We ran MACE-MPA-0+D3(BJ) (machine-learned potential) on CaSn3Se3S (Pm-3m) and found that its heat of formation is -0.91 eV atom⁻¹.
We ran r2SCAN on FeTi2P2Cl2 (Cm) (remark: doubtful: it includes the strain energy of another functional's geometry) and found that its heat of formation is -0.86 eV atom⁻¹.
When KMgNiO₆I (P312) is calculated with r2SCAN (remark: doubtful), the heat of formation is -1.47 eV atom⁻¹.
Experiment gives RhGe (Pnma) a formation enthalpy of -110 kJ/mol (by direct synthesis calorimetry). When B20 RhGe is calculated with PBE (remark: doubtful: it includes the strain energy of another functional's geometry), the heat of formation is -0.49 eV atom⁻¹.
We ran PBEsol on SiGe (Iba2) and found that its heat of formation is 0.14 eV atom⁻¹.
When Li4MgHg2Ge (R3m) is calculated with r2SCAN+SOC (remark: doubtful: it includes the strain energy of another functional's geometry), the heat of formation is -0.35 eV atom⁻¹.
When La₂MnGa₆ (Fm-3m) is calculated with PW91, the heat of formation is -0.55 eV atom⁻¹.
When Al₃InGa₂Sb₆ (P1) is calculated with PET-OMAD-S (machine-learned potential), the heat of formation is -0.10 eV atom⁻¹.
We ran PET-MAD-S 1.6 (machine-learned potential) on Mg₃B₂S₆ (Pnnm) and found that its heat of formation is -1.14 eV atom⁻¹.
When GeCSn₁₄ (F-43m) is calculated with rSCAN (remark: doubtful: it includes the strain energy of another functional's geometry), the heat of formation is 0.23 eV atom⁻¹.
We ran MACE-MPA-0 (machine-learned potential) on ZnSc₂S₄ thiospinel and found that its heat of formation is -1.60 eV atom⁻¹.
When WRuO4 (Cmmm) is calculated with r2SCAN (remark: doubtful: it includes the strain energy of another functional's geometry), the heat of formation is -1.69 eV atom⁻¹.
When HfTiO4 (orthorhombic alpha-PbO2 type, disordered, Pbcn) is measured, the formation enthalpy is -2034 kJ/mol (powder, 298 K, oxide-melt solution calorimetry with tabulated oxide enthalpies). We ran MACE-MPA-0 (machine-learned potential) on HfTiO₄ (P2₁/m) and found that its heat of formation is -3.39 eV atom⁻¹.
When In₆Al₅GaP₁₀As₂ (P1) is calculated with LDA (remark: doubtful: it includes the strain energy of another functional's geometry), the heat of formation is -0.36 eV atom⁻¹.
In experiments on NaO3I (Pnma), the formation enthalpy is -481.8 kJ/mol, or -0.9987 eV/atom (298.15 K, National Bureau of Standards evaluation of thermochemical measurements). We ran PBE+D4 on NaO₃I (P2₁3) and found that its heat of formation is -0.76 eV atom⁻¹.
When a two-dimensional (2D) nanosheet of Bi₂Sb₂S₃Te₃ (Cm) (1 ML) is calculated with PBE+D3(BJ), the heat of formation is -0.20 eV atom⁻¹.
We ran PBE on MgCd4STe4 (Cm) and found that its heat of formation is -0.57 eV atom⁻¹.
We ran r2SCAN on NaLi₃C₂O₆ (C2/m) (remark: doubtful: it includes the strain energy of another functional's geometry) and found that its heat of formation is -1.89 eV atom⁻¹.
When WTe2 (Pmn21) is measured, the formation enthalpy is -38 kJ/mol, or -0.131 eV/atom (single crystal, 298.15 K, fluorine combustion calorimetry). When 2H-WTe₂ is calculated with AM05 (remark: doubtful: it includes the strain energy of another functional's geometry), the heat of formation is -0.04 eV atom⁻¹.
When AgInS2 (Ama2) is calculated with PBE (remark: doubtful: it includes the strain energy of another functional's geometry), the heat of formation is -0.39 eV atom⁻¹.
We ran PBE+D3(BJ) on Cu₂AlN₂I (I-4m2) (remark: doubtful: it includes the strain energy of another functional's geometry) and found that its heat of formation is -0.06 eV atom⁻¹.
When ZnS (phase not stated) is measured, the formation enthalpy is -206 kJ/mol (298 K). We ran PET-OMAD-S (machine-learned potential) on wurtzite ZnS (P63mc) and found that its heat of formation is -0.83 eV atom⁻¹.
We ran PBEsol on MgCdSnGeO₆ (R3) and found that its heat of formation is -1.79 eV atom⁻¹.
When In₅Ga₃Al₂Sb₁₀ (Pm) is calculated with PET-OMAD-S (machine-learned potential), the heat of formation is -0.09 eV atom⁻¹.